With DFT-HSE06, we obtain for LaFeGe₃ (space group I4mm, #107) (biaxially strained by -2.25% in the (001) plane, cell otherwise fixed) a minimum optical phonon frequency ω_min at the Γ point (imaginary modes negative) of 111.1 cm^-1.
Calculations on SrLaAuSTe₂ (space group Cmcm, #63) (-0.8% equibiaxial strain in (001)) with DFT-PBEsol (remark: doubtful) yield an average high-frequency dielectric constant of 10.43 and a polarization-averaged long-wavelength refractive index of 3.230.
With DFT-r2SCAN, we obtain for Sr₃S₂Se (space group P-3m1, #164) an atomic volume of 28.6 Å³/atom.
Calculations on CuHg2AlS4 (space group I-42m) (on the lattice of CuHg2AlSe4) with DFT-PBEsol yield a minimum optical phonon frequency ω_min at the Γ point (imaginary modes negative) of 36.57 cm^-1.
Calculations on Ru₃Sb₂ (space group P-3m1, #164) with DFT-HSE06 yield a computed band gap Eg of 0.00 eV.
Calculations on ordered Sn₁.₅Si₁.₅Pb (space group Amm2, #38) (pressure: 3 GPa) with DFT-HSE06 yield a minimum optical phonon frequency ω_min at the Γ point (imaginary modes negative) of 12.46 cm^-1.
Calculations on BaB2ZrO6 (space group R-3) with DFT-r2SCAN yield an atomic volume of 13.1 Å³/atom. Experiment gives BaB2ZrO6 (R3c) a volume of 13.07 Å³/atom (diffraction).
Calculations on RbNbSe3 (space group Cmc21) (-1% biaxial strain in the (001) plane) with SevenNet-l3i5 (machine-learned potential) yield a minimum optical phonon frequency ω_min at the Γ point (imaginary modes negative) of 14.67 cm^-1.
Calculations on LaYIrPd (space group F-43m, #216) with DFT-r2SCAN yield an atomic volume of 22.2 Å³/atom.
Calculations on Fe₂Co (space group I4/mmm, #139) (pressure: 12 GPa) with r2SCAN+rVV10 yield a N(E) within ~0.2 eV of EF of 0.382 states/eV per atom, an average Fermi velocity of 5.682 10⁵ m/s, a spin polarisation in the vicinity of the Fermi level of -29.30 % and a largest on-site spin moment of 2.860 μB.
With optPBE-vdW, we obtain for MgLaGa₂ (space group P4/mmm, #123) a N(E) within ~0.2 eV of EF of 0.513 states/eV per atom, a Hill-averaged shear modulus GH of 31.80 GPa, a polycrystalline Young's modulus (Hill) of 78.50 GPa, a single-crystal elastic constant C11 of 83.61 GPa, a single-crystal elastic constant C12 of 16.95 GPa and a single-crystal elastic constant C13 of 39.62 GPa.
Calculations on CuAl (space group Pm-3m, #221) with HISS yield an atomic volume of 13.2 Å³/atom. Experimentally, CuAl (C2/m) has a volume of 14.03 Å³/atom (diffraction).